Simulation summary

compound	symmetry	system	experimental value	theory	result
Al4GaP5	Cm	-	-	r2SCAN	volume 20.4 Å³/atom
Hg2Zn2Se2TeS	R3m	(11-20) surface, 4.3 Å film	-	LDA	electron affinity 4.04 eV
AuAgF4	I4/mcm	-	volume = 15.12 Å³/atom (diffraction)	PBEsol	volume 14.5 Å³/atom
Al4SiO8	C2/m	(001)-oriented surface, 14.8 Å film	-	SevenNet-0 (machine-learned potential)	surface energy 1.57 J/m2
AlGaS3	C2/m	(001)-oriented surface, 20.3 Å film	-	PBEsol	electron affinity 5.29 eV
AlGaAsSb	R3m	(11-20)-oriented surface, 4.2 Å film	-	PBE	electron affinity 3.74 eV
CaCsCl3	Cmmm	Cd replacing Ca, under -1.5% of biaxial strain in the (110) plane (on the ordered crystal's own axes), 1 in 6	-	PBE	lattice constant a 7.613 Å; lattice constant b 7.761 Å; lattice constant c 5.383 Å; mean distance from the doped site to its 6 nearest neighbours 2.660 Å; change in volume per atom -0.738 %
W3GeSi5	Fmm2	In substituting for Si (next to 3 Ge, 2 Si and 5 W), 1 in 15	-	PBEsol	density of states within about 0.4 eV of the Fermi level 0.191 states/eV per atom
ZrS2	-	neutral Zr monovacancy in a sheet, under -0.75% of biaxial strain in its plane, 36-atom cell	-	LDA	work function 6.75 eV
Mg3P2	Pn-3m	(111)-oriented surface, 10.4 Å film	-	r2SCAN	surface energy 0.49 J/m2
Al2GaAs2P	Cm	(010)-oriented surface, 6.0 Å film	-	PBE	ionization energy 5.36 eV
BiSbSeTe2	-	2D sheet	-	HSEsol	calculated band gap 1.11 eV